Calculations on Sc4SnPTe2 (#10) with DFT-HSE06 yield a calculated energy band gap of 0.00 eV.
With DFT-PBEsol, we obtain for niobium gallium carbide (#166) (at the lattice parameters of V2GaC) a calculated energy band gap of 0.00 eV.
Calculations on Ta3W2Mo3 (#71) (uniaxial strain ∥ [010]: +0.8%) with DFT-PBEsol yield a calculated energy band gap of 0.00 eV.
With DFT-HSE06, we obtain for BaSr3O8 (#69) (-3% [001] uniaxial strain, lateral dimensions fixed) a calculated energy band gap of 4.21 eV.
Calculations on C4H10N2O4 (#19) (at 4 GPa) with DD-r2SCANH yield a calculated energy band gap of 8.83 eV. In the lab, C4H10N2O4 (P212121) at ambient pressure shows an optical gap of 5.1 eV (single crystal, UV-vis absorbance and diffuse reflectance edge).
With SCAN, we obtain for Ti6O (#163) ((0001) in-plane biaxial strain of +2%) a calculated energy band gap of 0.00 eV.
Calculations on SnGeSe2 (R-3m) (+3% uniaxial strain along [11-20]) with DFT-r2SCAN yield a calculated energy band gap of 0.00 eV.
Calculations on Ba2Ag4Sn3As (#115) with GAM yield a calculated energy band gap of 0.00 eV.